## CdGaCu in Pmmm, no. 47, under biaxial strain of -0.75% in the (001) plane
PET-MAD-S 1.6 (machine-learned potential) results
V/N: 17.7 Å³/atom

## PbCsCl$_2$Br perovskite in P4/mmm, no. 123, -1% [100] uniaxial strain
SevenNet-l3i5 (machine-learned potential) results
V/N: 39.3 Å³/atom

## MgGeO3 in I4/mcm, at 10 GPa
rigid-ion Morse (force field) results
V/N: 9.4 Å³/atom
measured: MgGeO3 (C2/c) at ambient pressure: volume 10.88 Å³/atom (293 K, diffraction)

## Zn$_2$MgO$_3$ in P3m1, no. 156, P3m1-type order, 33% pairs of dissimilar atoms
PBE results
V/N: 12.3 Å³/atom

## HfV2O7 in Pa-3
PBEsol results
V/N: 17.4 Å³/atom
measured: volume 16.77 Å³/atom (diffraction)

## GaIn$_2$As$_2$Sb in P3m1, no. 156
PET-OMAD-S (machine-learned potential) results
V/N: 28.4 Å³/atom

## Pd$_3$CoSi$_8$ in Cmmm, no. 65
PBE results
V/N: 15.3 Å³/atom

## ZnSiPAs in I2$_1$2$_1$2$_1$, no. 24
LDA results
V/N: 19.8 Å³/atom

## MoWO6 in P4/mmm
PET-OMat-S (machine-learned potential) results
V/N: 14.1 Å³/atom

## Li3BaGaTe4 in P-43m
r2SCAN results
V/N: 33.5 Å³/atom

## Sc3AlN4 in Pm, +2% uniaxial strain along [100]
PBE results
V/N: 12.9 Å³/atom

## Cu$_2$Ca$_3$O$_4$Cl$_2$ in I4/mmm, no. 139
LDA results
V/N: 13.5 Å³/atom